Within DFT-PBEsol, tetragonal LaYN2 [#123] is found to have a lattice parameter a of 3.584 Å, a c lattice constant of 5.071 Å, a theoretical density of 6.520 g/cm³ and a ⟨d_NN⟩ of 2.534 Å. tetragonal NaZn2Al2 [#139] was studied in DFT (LDA), where its lattice parameter a equals 3.903 Å, its c lattice constant equals 11.91 Å, its theoretical density equals 3.803 g/cm³ and its ⟨d_NN⟩ equals 2.669 Å. orthorhombic Ti3MoAl8 [#38] was studied in DFT-r2SCAN, where its lattice parameter a equals 7.888 Å, its b-axis length equals 3.889 Å, its c lattice constant equals 12.10 Å, its theoretical density equals 4.074 g/cm³, its ⟨d_NN⟩ equals 2.690 Å and its shortest Ti–neighbor distance in the first coordination shell equals 2.690 Å. hexagonal diplatinum silicide [#194] (at 20 GPa) was studied in DFT-r2SCAN (remark: doubtful), where its lattice parameter a equals 4.049 Å, its c lattice constant equals 5.765 Å and its ⟨d_NN⟩ equals 2.474 Å. LiGaCl4 [C2/m] (-3% uniaxial strain along [010]) was studied in PBE+D3(BJ), where its lattice parameter a equals 11.91 Å, its b-axis length equals 3.448 Å, its c lattice constant equals 6.159 Å, its theoretical density equals 2.920 g/cm³, its ⟨d_NN⟩ equals 2.377 Å and its shortest Ga–neighbor distance in the first coordination shell equals 2.305 Å. α-germanium(II) selenide (ε_biax = +1% in the (100) plane) was studied in rVV10, where its lattice parameter a equals 11.25 Å, its b-axis length equals 3.991 Å, its c lattice constant equals 4.530 Å, its theoretical density equals 4.952 g/cm³, its ⟨d_NN⟩ equals 2.612 Å and its shortest Ge–neighbor distance in the first coordination shell equals 2.612 Å. In experiments on GeSe (orthorhombic alpha-GeSe, Pnma), a = 10.833, b = 3.836, c = 4.395 Å (single crystal, 250.7 K, Pnma setting, single-crystal XRD, on the paper's own axes). In experiments on unstrained GeSe (orthorhombic, Pnma), the density is 5.529 g/cm³. Within DFT-PBE, hexagonal ordered Pd2Ge0.5Si0.5 [#187] (at 1.5 GPa) is found to have a lattice parameter a of 4.246 Å, a c lattice constant of 5.669 Å, a theoretical density of 9.875 g/cm³, a ⟨d_NN⟩ of 2.565 Å, a shortest Si–neighbor distance in the first coordination shell of 2.452 Å and a maximum distance from Si to its first-shell neighbors of 2.452 Å. MgSn3O4 [P4mm] (at 8 GPa) was studied in PBE+D3(BJ), where its lattice parameter a equals 3.813 Å, its c lattice constant equals 8.033 Å, its theoretical density equals 6.319 g/cm³, its ⟨d_NN⟩ equals 2.117 Å, its shortest Mg–neighbor distance in the first coordination shell equals 1.955 Å and its maximum distance from Mg to its first-shell neighbors equals 1.955 Å. monoclinic SiSI2 [#12] (uniaxial strain ε = +1.5% along [010]) was studied in rVV10, where its lattice parameter a equals 14.85 Å, its b-axis length equals 3.697 Å, its c lattice constant equals 10.94 Å, its theoretical density equals 4.018 g/cm³, its ⟨d_NN⟩ equals 2.441 Å and its shortest S–neighbor distance in the first coordination shell equals 2.074 Å. rhombohedral ordered Ga0.4Al0.6P0.6As0.4 [#160] (uniaxial strain ε = +0.75% along [0001]) was studied in DFT-PBE, where its lattice parameter a equals 3.953 Å, its c lattice constant equals 48.85 Å, its theoretical density equals 3.491 g/cm³, its ⟨d_NN⟩ equals 2.414 Å, its shortest As–neighbor distance in the first coordination shell equals 2.445 Å and its maximum distance from As to its first-shell neighbors equals 2.496 Å. Within DFT-PBE, tetragonal Co2HfSi2 [#139] is found to have a lattice parameter a of 3.736 Å, a c lattice constant of 9.636 Å, a theoretical density of 8.706 g/cm³, a ⟨d_NN⟩ of 2.373 Å, a shortest Hf–neighbor distance in the first coordination shell of 2.887 Å and a maximum distance from Hf to its first-shell neighbors of 3.048 Å. tetragonal lithium iron(II) phosphate [#82] (FM ordering) was studied in DFT-PBEsol, where its lattice parameter a equals 4.309 Å, its c lattice constant equals 8.994 Å, its theoretical density equals 3.138 g/cm³ and its ⟨d_NN⟩ equals 1.675 Å. Experimentally, LiFePO4 (olivine, Pnma) has a density of 3.6 g/cm³ (theoretical (X-ray) density).